DFT results

## Ba$_{2}$RhPdGa (No. 129)
vdW-DF2 results
theoretical band gap: 0.00 eV

## YScCu$_{2}$ (110) surface (No. 123), 7.0 Å thin film
HISS results
theoretical band gap: 0.00 eV

## AgZn4 (C2/m)
HSE06 hybrid DFT results
theoretical band gap: 0.00 eV

## ZrTiSn$_{2}$Te$_{8}$ (No. 8)
HSE06 hybrid DFT results
theoretical band gap: 0.57 eV

## La5RuSn2 (Pbam), (010) surface, 18.7 Å film
vdW-DF3-opt2 results
theoretical band gap: 0.00 eV

## Ta$_{4}$N$_{5}$, slab model of the (100) surface, ~14 Å thick
HSEsol results
theoretical band gap: 0.00 eV

## Mg2Cd3S5 (R-3m), (11-20) surface, 5.6 Å film
HSE06 hybrid DFT results
theoretical band gap: 0.35 eV

## MgLa2SiO6 (I4/m), (100) surface, 10.7 Å film
HSE06 hybrid DFT results
theoretical band gap: 5.08 eV

## Cu$_{8}$As (110) surface (No. 139), 10.8 Å thin film
DFT (PBEsol) results
theoretical band gap: 0.00 eV

## In$_{2}$AlSb$_{3}$ (010) surface (No. 44), 6.8 Å thin film
vdW-DF3-opt2 results
theoretical band gap: 0.26 eV

## USbAsO$_{6}$ (No. 8), two-dimensional crystal, 2 monolayers
HISS results
theoretical band gap: 3.51 eV

## InGa4P5 (R3m), (11-20) surface, 5.9 Å film
HSE06 hybrid DFT results
theoretical band gap: 1.13 eV

## Au4CdSb3 (Cmmm)
SOGGA results
theoretical band gap: 0.00 eV

## PbCd$_{3}$Se$_{2}$Te$_{2}$ (No. 38)
HSE06 hybrid DFT results
theoretical band gap: 1.58 eV

## NiPt (11$\bar{2}$0) surface (No. 156), 6.7 Å thin film
DFT (PBEsol) results
theoretical band gap: 0.00 eV
measured: bulk Pt0.5Ni0.5 (alloy, disordered fcc, Fm-3m): band gap = 0 eV (a metal, no gap)

## AuSbTe (110) surface (No. 15), 4.2 Å thin film
HSE06 hybrid DFT results
theoretical band gap: 1.10 eV

## Pt$_{4}$Ni$_{5}$ (100) surface (No. 139), 11.7 Å thin film
HSE06 hybrid DFT results
theoretical band gap: 0.00 eV

## ScZrZn$_{3}$ (010) surface (No. 63), 12.7 Å thin film
HSE06 hybrid DFT results
theoretical band gap: 0.00 eV

## ScPdCu$_{4}$ (No. 216)
HSE06 hybrid DFT results
theoretical band gap: 0.00 eV

## CoNi$_{4}$ (10$\bar{1}$1) surface (No. 166), 8.5 Å thin film
DFT (PBEsol) results
theoretical band gap: 0.00 eV

## LaIrCoO$_{6}$ (11$\bar{2}$0) surface (No. 149), 5.0 Å thin film
HSE06 hybrid DFT results
theoretical band gap: 2.49 eV

## Sr$_{2}$Cu (101) surface (No. 140), 10.3 Å thin film
r²SCAN+D4+SOC results
theoretical band gap: 0.00 eV

## ZrIrCuAl (F-43m), (110) surface, 8.9 Å film
HSE06 hybrid DFT results
theoretical band gap: 0.00 eV

## ullmannite-type IrSbSe (001) surface (No. 198), 6.2 Å thin film
HSE12 results
theoretical band gap: 1.14 eV

## Ba2SeTe (P4/mmm), (110) surface, 10.1 Å film
HSE06 hybrid DFT results
theoretical band gap: 2.58 eV

## CaMgLaAg (P4mm)
mBEEF results
theoretical band gap: 0.00 eV

## SrScCuTe$_{3}$ (110) surface (No. 63), 8.0 Å thin film
HSE06 hybrid DFT results
theoretical band gap: 1.84 eV

## ZrBrCl (R3m), sheet, 3 layers
N12-SX results
theoretical band gap: 0.66 eV

## ordered W$_{0.5}$Mo$_{0.5}$S$_{2}$ (No. 8)
GW (G0W0 from r²SCAN) results
theoretical band gap: 1.34 eV
measured: W0.5Mo0.5S2 (alloy, P63/mmc): band gap = 1.4 eV (photoluminescence at ambient conditions)

## LaAgPb (P63mc)
HISS+SOC results
theoretical band gap: 0.00 eV

## ordered Sn$_{0.25}$Ge$_{0.75}$Te (No. 38)
HISS results
theoretical band gap: 0.00 eV

## Ca$_{7}$PbO$_{4}$Po$_{4}$ (No. 121)
DFT-LDA results
theoretical band gap: 1.73 eV